compound & space group & case & functional & result & lab value \\
\hline
Na3AgPd2Te4 & Pmn21 & - & DD-r2SCANH with spin-orbit coupling & calculated band gap 1.01 eV & - \\
Cs3CdO2(NO3) & P-1 & - & HSE06 & calculated band gap 2.33 eV & - \\
ScVWO$_{7}$ & P2$_{1}$3, cubic & - & r2SCAN & density 3.58 g/cm³; energy above competing phases 33 meV/atom; cohesive energy 6.43 eV/atom & - \\
Cs$_{2}$SrCdI$_{6}$ & I4/m, tetragonal & - & r2SCAN+rVV10 & volume 45.0 Å³ per atom & - \\
orthorhombic Co$_{2}$Si & - & double counting: fixed, bands: pbesol, kelvin: 600 & PBEsol+DMFT at 600 K with a fixed double counting & magnetic ions' share of the states at the poorer edge of the gap by DMFT, taken as 0 if there is no gap or a wide band sets it 0.00 % & - \\
Pt$_{3}$CuSnGe$_{3}$ & Pm, monoclinic & - & r2SCAN+rVV10 & density 12.06 g/cm³; cohesive energy 5.10 eV/atom; states at Fermi level 0.292 per eV per atom & - \\
Li$_{12}$La$_{3}$As$_{7}$ & P1, triclinic & - & r2SCAN & net magnetic moment 0.00 μB per atom & - \\
orthorhombic MgGeN2 & Pna21 & - & r2SCAN+rVV10 & volume 11.7 Å³ per atom & - \\
Sn$_{3}$O$_{5}$Te & P$\bar{1}$, triclinic & - & r2SCAN+rVV10 & volume 16.1 Å³ per atom & - \\
Sr$_{2}$VO$_{4}$F & I4$_{1}$/amd, tetragonal & - & r2SCAN & volume 18.2 Å³ per atom & - \\
Zr$_{6}$NS$_{5}$O$_{21}$F$_{15}$ & P1, triclinic & - & HSE06 & calculated least direct gap 3.44 eV; calculated band gap with spin-orbit coupling 3.44 eV & - \\
Rb2TlBi2F10 & Pmmm & - & r2SCAN & density 6.32 g/cm³; cohesive energy 3.72 eV/atom & - \\
BeW$_{2}$N$_{4}$ & R3m, rhombohedral & - & HSE06 & calculated least direct gap 1.32 eV & - \\
Fe$_{3}$Zn$_{3}$C & Pbcm, orthorhombic & - & PBEsol & largest atomic moment 1.79 μB; magnetisation 0.68 T; size of the spin polarisation at Fermi level 32 %; lead of parallel spins over the best other order 5 meV per magnetic atom & - \\
Ca4HfAs4 & P-421c & - & r2SCAN & calculated band gap 1.78 eV & - \\
InTaS$_{4}$ & P2/c, monoclinic & - & HSE06+D3 & calculated least direct gap 1.08 eV; density 5.65 g/cm³ & - \\
allabogdanite (Fe2P) & Pnma & - & r2SCAN with spin-orbit coupling in second variation & orbital moment of the most magnetic atom in r2SCAN 0.050 μB & - \\
HgAlSiSb3 & Pm & - & r2SCAN+rVV10 & volume 27.6 Å³ per atom & - \\
Co$_{3}$Au & P6$_{3}$/mmc, hexagonal & - & r2SCAN & density 12.34 g/cm³; energy above competing phases 106 meV/atom; cohesive energy 4.29 eV/atom; states at Fermi level 0.64 per eV per atom & - \\
Ca$_{3}$CuOsO$_{6}$ & R$\bar{3}$c, rhombohedral & - & r2SCAN+U & volume 12.3 Å³ per atom & - \\
Co$_{3}$CuBeSi$_{3}$(01$\bar{1}$2) & R3, rhombohedral & nonmagnetic calculation & r2SCAN & surface energy 2.08 J/m² & - \\
Co3Ni & Pm-3m & double counting: fixed, bands: r2scan, kelvin: 600 & r2SCAN+DMFT at 600 K with a fixed double counting, paramagnetic & paramagnet's gap by DMFT 0.0 eV; paramagnet's largest lasting local moment along one axis by DMFT 0.70 μB & - \\
Ba$_{2}$CuSe$_{3}$ & P2$_{1}$/c, monoclinic & nonmagnetic calculation & r2SCAN & density 5.34 g/cm³; cohesive energy 4.19 eV/atom & - \\
TcRu$_{3}$(201) & Pmmn, orthorhombic & - & r2SCAN & surface energy 3.10 J/m² & - \\
TiSe$_{5}$ & Cmcm, orthorhombic & - & HSE06 & calculated band gap 0.00 eV & - \\
Nd(CN2)F & P-6m2 & - & r2SCANh & formation energy -1.79 eV per atom & - \\
HfO$_{2}$ & P$\bar{3}$m1, trigonal & nonmagnetic calculation & r2SCAN & volume 14.6 Å³ per atom & HfO2 (P21/c): volume 11.53 Å³/atom (diffraction) \\
MgMn3O4 & P63mc & - & r2SCAN+U & volume 12.9 Å³ per atom & - \\
RbLuGeTeO$_{7}$ & Ima2, orthorhombic & - & PBEsol & volume 12.4 Å³ per atom & - \\
Ir$_{4}$B & P6$_{3}$/mmc, hexagonal & - & r2SCAN & density 20.26 g/cm³; energy above competing phases 40 meV/atom; cohesive energy 7.02 eV/atom; states at Fermi level 0.62 per eV per atom & - \\
ClF5 & Cmc21 & (111) surface & r2SCAN & surface energy 0.03 J/m² & - \\
ferberite (FeWO4) & P2/c & - & r2SCAN+U & largest atomic moment 3.45 μB; magnetisation 0.00 T; lead of parallel spins over the best other order -5 meV per magnetic atom & ordered moment 4.75 μB (for Fe, 30 K, neutron powder diffraction) \\